Calculations on Ti8ON4 [P-4m2] with r2SCAN yield a formation energy of -1.7 eV per atom.
With r²SCAN+rVV10, we obtain for NaSn8Ge22MoTe32 [Cm] a formation energy of -0.1 eV per atom.
With r2SCAN, we obtain for L12 Pt3Sn [Pm-3m] a formation energy of -0.4 eV per atom. In experiments on Pt3Sn (Pm-3m), the formation enthalpy is -200 kJ/mol (give or take 0.022, at 298 K, by direct calorimetry).
With PBEsol, we obtain for YZrAs2 [R-3m] a formation energy of -1.4 eV per atom.
With r²SCAN+U, we obtain for Ba8Pd8O23 [P-1] a formation energy of -1.7 eV per atom.
With r2SCAN, we obtain for Y2Ti2Si2O11 [P21/c] a formation energy of -3.3 eV per atom.
With r2SCAN, we obtain for RuPtGa3 [I4mm] a formation energy of -0.4 eV per atom.
With r²SCAN+rVV10, we obtain for Hf7Pd8Sn4Sb4 [I-4m2] a formation energy of -0.8 eV per atom.
With r²SCANh, we obtain for Ru2HfSi [Fm-3m] a formation energy of -1.0 eV per atom.
With r²SCAN+rVV10, we obtain for KNa2BiTe3 [P213] a formation energy of -0.8 eV per atom.
With r2SCAN, we obtain for Mo4PdAu [Pmma] a formation energy of 0.0 eV per atom.
Calculations on SiS2 [I-42d] with HSE06 yield a formation energy of -0.7 eV per atom. In experiments on SiS2 (Ibam), the formation enthalpy is -250.6 kJ/mol, or -0.8658 eV/atom (298 K).
With HSE06, we obtain for Cu2SiTe3 [Cc] a formation energy of -0.2 eV per atom.
Calculations on LaSc2O4 [Cmcm] with r2SCAN yield a formation energy of -3.6 eV per atom.
Calculations on Cu2InAlSe3S [P1] with r2SCAN yield a formation energy of -0.7 eV per atom.
Calculations on Pt2Zn [P2/m] with r2SCAN yield a formation energy of -0.4 eV per atom.